DFT results

We ran r2SCAN+rVV10 on BaMg2I6 (P-31m) and found that its magnetic moment per atom is 0.00 Bohr magnetons per atom.
We ran r²SCAN on ZrGa2Al (P4/mmm) and found that its mean atomic volume is 17.0 Å^3/atom.
We ran HSE (25% exact exchange in Si, 33% in Ge) defect energies with mass action on Si, doped with 10^20.07 cm⁻³ B, grown at 1100 °C and found that its common logarithm of the number of holes per cubic centimeter is 20.07 and its chemical potential excess over saturation is 0.306 eV.
We ran r²SCAN on ScFeP (Pnma) and found that its heat of formation is -1.07 eV per atom.
We ran GGA-PBEsol on Rb2Li3InS4 (P4222) and found that its magnetic moment per atom is 0.00 Bohr magnetons per atom.
We ran r²SCAN on Cs2AuRhCl6 (P-3m1) and found that its mean atomic volume is 29.7 Å^3/atom.
We ran DFT-LDA on ScIr4In4 (R-3m) and found that its mean atomic volume is 17.5 Å^3/atom.
When Na3Ca2BiO6 (Fddd) is calculated with r2SCAN+rVV10, the mean atomic volume is 13.2 Å^3/atom. In the lab, it shows a volume of 13.41 Å³/atom (294 K, diffraction).
We ran r2SCAN+rVV10 on BaCu2SeS (Pnma) and found that its heat of formation is -1.11 eV per atom.
When Ca2HgBr6 (C2/m) is calculated with rev-vdW-DF2, the mean atomic volume is 31.5 Å^3/atom.
When ATO-type SiO2 at 370 K and 4 bar is calculated with PBE-D3(BJ), the energy with respect to the quartz polymorph is 8.5 kJ/mol per T.
When Al24Ga24N48:Sn is calculated with VASP (PBEsol, Makov-Payne), the (+1/−1) charge transition level (CTL) depth is -0.288 eV and the optical ionisation energy is 0.909 eV.
When 1e15 cm⁻³ doped Al3GaAsSb3 of thickness 0.96 µm is calculated with GGA-PBEsol, the ΔE_f relative to the binaries is 33.8 meV/atom.
We ran r²SCAN on Zn2ScO2N (P-3m1) and found that its magnetic moment per atom is 0.00 Bohr magnetons per atom.
We ran r²SCAN on Co2Ni3Zn4 (P2/m) and found that its heat of formation is -0.12 eV per atom.
We ran r²SCAN on CoCuGa (P2/m) and found that its magnetic moment per atom is 0.00 Bohr magnetons per atom.
When Ni3Ag2Ge (P-1) (non-spin-polarized) is calculated with r2SCAN+rVV10, the density is 9.74 g cm⁻³, the atomisation energy per atom is 4.24 eV per atom and the total density of states (TDOS) at E_F is 0.457 per eV per atom.
We ran HSE on PbHfO4 (I4_1/a) and found that its theoretical energy band gap is 2.90 eV.
We ran r²SCAN on a H interstitial in DyNiOsSi2 (I-4m2) (remark: 4f moments left out) and found that its binding energy of a single interstitial H atom is -0.43 eV, its ΔV_rel(H_i) is 1.7 Å^3 and its M_tot(host cell + one H atom) − M_tot(host cell) is 0.00 Bohr magnetons.
When the (0 0 1) Rb2Cd2O3 surface (C2/m) is calculated with r2SCAN+rVV10, the surface energy γ is 0.50 J m⁻².
We ran r²SCAN on BaLuInO4 (Pnma) and found that its magnetic moment per atom is 0.00 Bohr magnetons per atom.
When ZnSe with a ZnS content of 7% and nitrogen doping of 10^16.35 cm⁻³, for a growth temperature of 1000 °C and an anion share of 0.18 is calculated with HSE (33% exact exchange) defect energies in mass action, the common logarithm of the number of holes per cubic centimeter is 16.19.
When CaMo6Se2S6 (R-3) is calculated with r²SCAN, the density is 5.55 g cm⁻³, the formation energy with respect to competing phases is 33 meV/atom, the atomisation energy per atom is 4.86 eV per atom and the total density of states (TDOS) at E_F is 0.52 per eV per atom.
We ran r²SCAN on the (1 3 1) γ-Ga surface and found that its workfunction is 4.18 eV. Experimentally, Ga (orthorhombic, Cmce) has a work function of 4.2 eV.